Computed values

Al$_2$NP in P3m1, #156, biaxial ε$_∥$ = +1.2%, (10-10) plane by SCAN => volume 15 Å³/atom
wurtzite ZnS by PBEsol => calculated band gap 2.2 eV [experimental value: band gap = 3.91 eV (2H, 2 K, gap at Gamma)]
MnFeP$_2$Se$_6$, two-dimensional (2D) nanosheet by PBEsol (remark: doubtful: the run may have ended in a false, metastable or unconverged electronic or spin state) => magnetic moment 0.8 μB/atom
2H-WSSe in P63mc by GW (G₀W₀@LDA) => calculated band gap 1.4 eV [experimental value: WSSe (P3m1): optical gap = 1.9 eV (film, 1 layer, 0 K, photoluminescence)]
barium zinc fluoride (BaZnF$_4$) in R-3m, #166 by PET-MAD-S 1.6 (machine-learned potential) => volume 15 Å³/atom [experimental value: BaZnF4 (Cmc21): volume = 14.79 Å³/atom (50 K, diffraction)]
ordered Mg$_{0.5}$Cd$_{0.5}$Te in P-4m2, #115, uniaxially strained by -2.4% along [001] by PBE+D3(BJ) => energy relative to the unstrained cell 1.116 meV/atom, uniaxial stress, positive in tension -0.385 GPa
molybdenum ruthenium nitride (MoRuN$_2$) in P3m1, #156, P = 10 GPa by r2SCAN => volume 10 Å³/atom
rhenium molybdenum oxide (ReMoO$_6$) in P4/nmm, #129 by revPBE => density of states within about 0.4 eV of the Fermi level 0.175 states/eV per atom
yttrium iron sulfide (YFeS$_3$) in Pm-3m, #221 by PET-OMat-S (machine-learned potential) => volume 18 Å³/atom
SnSi3CGe3 in Cm, +3% biaxial strain in the (001) plane, other dimensions held by PBEsol => energy relative to the unstrained cell 21.72 meV/atom, mean in-plane stress, positive in tension 5.586 GPa
Mg$_7$Ti intermetallic in Fm-3m, #225 by EAM (force field) => longitudinal speed of sound in a polycrystal 5.989 km/s, transverse speed of sound in a polycrystal 3.139 km/s, elastic Debye temperature 374.6 K
BaSrTi2O6 in P4/mmm by HSE03 => calculated band gap 3.0 eV [experimental value: Ba0.5Sr0.5TiO3 (alloy, Pm-3m): optical gap = 3.05 eV (film, spin-coated at 5500 rpm on Si, annealed at 850 C, Tauc plot from reflectance)]